{"compound": "Na2CeMgS4", "space_group": "P2/m", "method": "r²SCAN shifted to the HSE06 gap", "n at 589 nm along the indicatrix axis 32° from the crystallographic c axis": 2.36, "nb(589 nm)": 2.61, "index of refraction at 13° to the a-axis for a wavelength of 589 nm": 2.72}
{"compound": "Aurivillius-phase Nb2Bi2BaO9", "method": "r2SCAN", "band gap Eg neglecting spin-orbit coupling (r2SCAN) [eV]": 1.90, "measured": "band gap = 3.2 eV (powder, UV-visible absorption)"}
{"compound": "TiHSeBr", "space_group": "R3m", "method": "r²SCAN + spin-orbit coupling", "valence-band spin splitting [meV]": 130, "CB spin splitting [meV]": 16}
{"compound": "intermetallic LiRh3Sn5", "space_group": "Pbcm", "system": "Sn-119 Moessbauer spectrometry", "method": "r2SCAN", "mean IS (vs. CaSnO3 or SnO2) [mm/s]": 1.96}
{"compound": "intermetallic ZrCuAuAl", "space_group": "P-6m2", "method": "r2SCAN", "ε2^inter(3 eV)": 14, "ε2^inter(5 eV)": 12}
{"compound": "CuCa2O2Br2", "space_group": "I4/mmm", "method": "r²SCAN+U+rVV10", "magnetic moment [μ_B/atom]": 0.00}
{"compound": "intermetallic ScMgPd4Sn2", "space_group": "R-3m", "method": "r2SCAN", "11 component of the elastic stiffness tensor in Voigt notation [GPa]": 199, "12 component of the elastic stiffness tensor in Voigt notation [GPa]": 103, "13 component of the elastic stiffness tensor in Voigt notation [GPa]": 87.5, "33 component of the elastic stiffness tensor in Voigt notation [GPa]": 216, "44 component of the elastic stiffness tensor in Voigt notation [GPa]": 34.5, "14 component of the elastic stiffness tensor in Voigt notation [GPa]": -22.5}
{"compound": "V2MnCoIr2Al2", "space_group": "P-4m2", "method": "r2SCAN", "mean atoms-in-molecules (AIM) charge on V [e]": 1.13, "mean atoms-in-molecules (AIM) charge on Mn [e]": 0.04, "mean atoms-in-molecules (AIM) charge on Co [e]": -0.53, "mean atoms-in-molecules (AIM) charge on Ir [e]": -2.87, "mean atoms-in-molecules (AIM) charge on Al [e]": 1.99}